| Formula | Symmetry | Case | experimental value | Method | Remark | Result |
|---|---|---|---|---|---|---|
| trigonal Ta2Mn4O9 | No. 165 | - | - | HSE06, on the structure from r²SCAN+U, of the electrons alone, at long wavelengths | - | refractive index anisotropy (Δn) 0.065; refractive index 2.068 |
| BiAsTeSe2 | R3m | - | - | HSE06+D3 | - | volume per atom 25.7 Å3/atom |
| (010)-oriented orthorhombic GaY2Te surface | No. 63 | - | - | r²SCAN | - | work function φ 3.54 eV |
| rock-salt magnesium monoxide | - | temperature: 300 | thermal conductivity = 60 W/(m K) (295 K) | Boltzmann equation in the hybrid HSE06 | - | direction-averaged lattice thermal conductivity κ_lat at 300 K from the HSE06 phonon BTE 54.32 W m⁻¹ K⁻¹; min. principal κ_L (300 K, BTE, HSE06) 54.32 W m⁻¹ K⁻¹; highest-to-lowest directional ratio of lattice thermal conductivity κ_l at 300 K obtained by solving the BTE with HSE06 1.00; avg. phonon linewidth/frequency (300 K, BTE, HSE06) 0.80 %; relative coherence contribution to the lattice thermal conductivity at 300 K (BTE, HSE06) 0.43 % |
| orthorhombic Al2GaN3 | No. 36 | temperature: 300 | - | HSE06 | - | κ_L along the highest-κ_L direction (BTE, HSE06, 300 K) 114.71 W m⁻¹ K⁻¹; average isotopically pure lattice thermal conductivity at 300 K (BTE, HSE06) 113.73 W m⁻¹ K⁻¹; relative contribution of four-phonon processes to the scattering of heat-carrying modes at 300 K, from the Boltzmann transport equation with HSE06 1.7 %; HSE06 BTE mean free path Λ_50 at 50% thermal conductivity accumulation at 300 K 656.9 nm; κ_L along a at 300 K (HSE06, BTE) 104.20 W m⁻¹ K⁻¹; κ_lat along the b axis at 300 K from the phonon Boltzmann equation in HSE06 110.28 W m⁻¹ K⁻¹ |
| hexagonal Al3Ag2La | No. 191 | - | - | r²SCAN | - | enthalpy of formation -0.42 eV/atom |
| monoclinic WO3 | P21/c | - | - | r²SCAN | - | r2SCAN phonon thermal conductivity in the a direction at 300 K from Boltzmann transport theory 10.01 W m⁻¹ K⁻¹; lattice thermal cond. κ_latt ∥ b (T = 300 K, r2SCAN, Boltzmann eq.) 5.89 W m⁻¹ K⁻¹; lattice contribution to the c-axis thermal conductivity at 300 K from Boltzmann transport theory at the r2SCAN level 7.35 W m⁻¹ K⁻¹; r2SCAN BTE mean free path Λ_50 at 50% thermal conductivity accumulation at 300 K 14.7 nm; r2SCAN-BTE orientationally averaged lattice thermal conductivity at 300 K in the isotopically pure limit 7.08 W m⁻¹ K⁻¹; fractional four-phonon contribution to the inverse lifetime of heat-carrying phonons at 300 K from Boltzmann transport theory at the r2SCAN level 8.7 % |
| tetragonal EuMoO4 (europium(II) molybdate) | No. 88 | - | - | r²SCAN+U+rVV10 | - | shear modulus 39 GPa; Young modulus 100 GPa |
| L12 Al3Li | - | - | - | r²SCAN | - | net spin moment 0.00 μB/atom |
| rhombohedral Ba2As | No. 166 | - | - | HSE06, intrinsic part, bands filled at 300 K | without its moments | intrinsic spin Hall conductivity calculated with HSE06 0 ħ/e S/cm; collinear spin Hall conductivity from HSE06 with spins parallel to the spin current 1 ħ/e S/cm |
| La5Zr3N8 | R-3m | (01-12) surface | - | r²SCAN | - | surface energy σ 0.81 J/m² |
| rhombohedral Au2Sr3 | No. 148 | - | - | r²SCAN | - | enthalpy of formation -0.70 eV/atom |
| monoclinic PSe2 | No. 4 | - | - | perturbation theory (r²SCAN) | - | electronic relative permittivity ε_el provided to AMSET 8.3 |
| tetragonal BiSrS2F | No. 129 | - | volume = 22.98 Å³/atom (300 K, diffraction) | rev-vdW-DF2 | - | volume per atom 22.9 Å3/atom |
| tetragonal SnBe2SiP4 | No. 82 | - | - | r²SCAN+rVV10 | - | shear modulus 63 GPa; Young modulus 154 GPa |
| tetragonal WTiN2 | No. 123 | - | - | r²SCAN, with independent particles | - | extinction coefficient κ of the film at a wavelength of 365 nm 1.83; 365 nm refractive index (RI) of the film 1.00 |
| orthorhombic AlCdSbS | No. 31 | - | - | r²SCAN+rVV10 | - | shear modulus 24 GPa; Young modulus 62 GPa |
| Lu2MgS4 | Fd-3m | - | - | r²SCAN0 | without LO-TO splitting | highest phonon wavenumber at q = 0 (without LO–TO splitting) 351 cm^-1 |
| 4H-BaMnO3 | P63/mmc | - | BaMnO3 (P63cm): ordered moment = 1.31 μB (for Mn, at 1.7 K, by neutron diffraction, on a powder) | r²SCAN+U | - | highest magnetic moment on any atom 2.56 Bohr magnetons; magnetization 0.00 T; lowest energy among non-FM spin configurations, referenced to FM -56 meV per magnetic atom |
| hexagonal TaInS2 | No. 187 | - | - | r²SCAN+rVV10 | - | enthalpy of formation -1.02 eV/atom |
| monoclinic Ru3Ca2O8 | No. 12 | - | - | r²SCAN | - | shear modulus 48 GPa; Young modulus 128 GPa |
| tetragonal Pb12Cs | No. 139 | - | - | r²SCAN | - | r2SCAN electron-phonon resistivity at 300 K in the lowest-resistivity direction 91.82 μΩ·cm; r2SCAN electrical resistivity anisotropy ratio (max/min) 1.33; phonon contribution to the resistivity at 77 K (Ziman formula, r2SCAN meta-GGA) 27.16 μΩ·cm; phonon-limited (1/ρ)(dρ/dT) at T = 300 K from r2SCAN 0.335 % per K; Drude mean free time of electrons at 300 K from the r2SCAN functional 2.6 fs; unscreened plasma frequency ω_p from the r²SCAN functional 4.12 eV |
| rhombohedral BiSmTe3 | No. 160 | - | - | r²SCAN+D4 | - | volume per atom 35.7 Å3/atom |
| rhombohedral AlAu3Na4 | No. 160 | element: Al | - | r²SCAN | - | mean Al 2p3/2 core-level shift due to screening -0.30 eV |